Simulation summary

Crystal, Symmetry, System, measured, Theory, Remark, Result
CoFeGe₂Mn₄, No. 115, 1 + 1 superlattice, -, r2SCAN, "doubtful: the average over energy may be far from the value at the Fermi level itself, and can even change the other way", spin polarization near E_F -6.95 %
FeMnMoV₄W, No. 6, 2 + 2 superlattice, -, r2SCAN, doubtful, spin polarization near E_F 5.46 %; maximum local spin moment 2.639 μB
Co₃Mn, No. 123, -, "Co0.75Mn0.25 (alloy, Fm-3m): ordered moment = 0.6 μB (for Co, average moment)", PBEsol, -, spin polarization near E_F -22.14 %; maximum local spin moment 2.809 μB
Mn2Ga2Se5, -, "sheet, two layers, parallel, Se over Se", -, rVV10, doubtful, spin polarization near E_F -0.36 %
Co₂GaSr, No. 59, -, -, r2SCAN, -, spin polarization near E_F -0.10 %; maximum local spin moment 1.571 μB
Heusler FeCo2Ge, Fm-3m, -, -, r2SCAN, doubtful, spin polarization near E_F 30.38 %
HfTiI5Br, Cm, 1 + 1 superlattice, -, LDA, "doubtful: the k-mesh, or the interpolation on it, may be too coarse", spin polarization near E_F 49.42 %; maximum local spin moment 0.545 μB
CoFeRu₄Sc₆, No. 123, 1 + 1 superlattice, -, AM05, -, spin polarization near E_F -22.25 %; maximum local spin moment 1.696 μB
BiBr₂O₂Sm, No. 99, 1 + 1 superlattice, -, rev-vdW-DF2, -, spin polarization near E_F 98.02 %; maximum local spin moment 5.037 μB
Er₂SbSe, No. 166, -, -, PBEsol, -, spin polarization near E_F -94.07 %; maximum local spin moment 2.447 μB
Fe₃Hf₂IrTi₂, No. 99, 2 + 2 superlattice, -, PBEsol, -, "spin polarization near E_F 22.08 %; maximum local spin moment 0.548 μB; E_MCA (positive: easy axis, negative: easy plane) -0.002 meV atom⁻¹; magnetocrystalline anisotropy energy per unit volume (positive values favor an easy axis) -0.024 MJ/m³; m_L (most magnetic element) 0.007 μB; G_Hill 69.09 GPa"
CaIrO₃, No. 63, -, -, OFR2, doubtful, spin polarization near E_F -13.02 %
CoLa₂Ni, No. 187, 4 + 4 superlattice, -, PBEsol, -, spin polarization near E_F -9.55 %; maximum local spin moment 0.599 μB
inverse Heusler CoGeMn₂, No. 216, -, -, LDA, "doubtful: the average over energy may be far from the value at the Fermi level itself, and can even change the other way", spin polarization near E_F 59.12 %
FePtCo2Mn4Pd4, P1, 2 + 2 superlattice, -, PBEsol, not the ground state, spin polarization near E_F -20.46 %
CdMg₄Ti₂Zn, No. 123, 1 + 1 superlattice, -, HSE06, not the ground state, spin polarization near E_F -40.83 %; maximum local spin moment 1.702 μB
Rh3Ni, Pm-3m, -, -, PBEsol, -, spin polarization near E_F -6.05 %
Co₂GeIr₂Si, No. 99, 1 + 1 superlattice, -, v2-sregTM, -, spin polarization near E_F -24.33 %; maximum local spin moment 1.040 μB
Co₂CuFe₃Ir₂, No. 99, 1 + 1 superlattice, -, PBEsol, -, spin polarization near E_F -6.75 %; maximum local spin moment 2.796 μB
Au₂Cr₃V₃, No. 155, 1 + 1 superlattice, -, PBEsol, -, spin polarization near E_F -7.47 %
GeNdRe, No. 129, -, -, r2SCAN, -, spin polarization near E_F 45.31 %; maximum local spin moment 2.959 μB